GdPb (space group No. 123) / r2SCAN / energy of formation -0.64 eV per atom
spinel ZnCr₂O₄ / r²SCAN+U / energy of formation -2.26 eV per atom [experiment: formation enthalpy -1539 kJ/mol, or -2.279 eV/atom (third-law analysis of published high-temperature equilibria)]
orthorhombic perovskite HoGaO₃ / r2SCAN / energy of formation -3.04 eV per atom
TmCuAl (space group No. 189) / r2SCAN / energy of formation -0.52 eV per atom
KBiO₃ (space group No. 140) / r2SCAN / energy of formation -1.22 eV per atom
Hg₂CdTe₂S (space group No. 36) / r²SCAN+rVV10 / energy of formation -0.31 eV per atom
Sn₂Te (space group No. 63) / optB86b-vdW / energy of formation -0.01 eV per atom
ZrS (space group No. 129) / r2SCAN / energy of formation -1.67 eV per atom
Tb₅S₇ (space group No. 12) / r²SCAN+rVV10 / energy of formation -2.43 eV per atom
Ta₂Nb₂C₃ (space group No. 12) / r2SCAN / energy of formation -0.70 eV per atom
CaRh₂ (space group No. 227) / PBEsol / energy of formation -0.37 eV per atom
Ba₂Ru₇O₁₈ (space group No. 2) / r2SCAN / energy of formation -1.51 eV per atom
C40 TaSi₂ / r2SCAN / energy of formation -0.45 eV per atom [experiment: formation enthalpy -116 kJ/mol (298 K)]
NaSbS₂ (space group No. 12) / r²SCAN+rVV10 / energy of formation -0.79 eV per atom
CdZn4Te5 (space group P3m1) / r2SCAN / energy of formation -0.55 eV per atom
LiPtAl2 (space group Fm-3m) / r2SCAN / energy of formation -0.89 eV per atom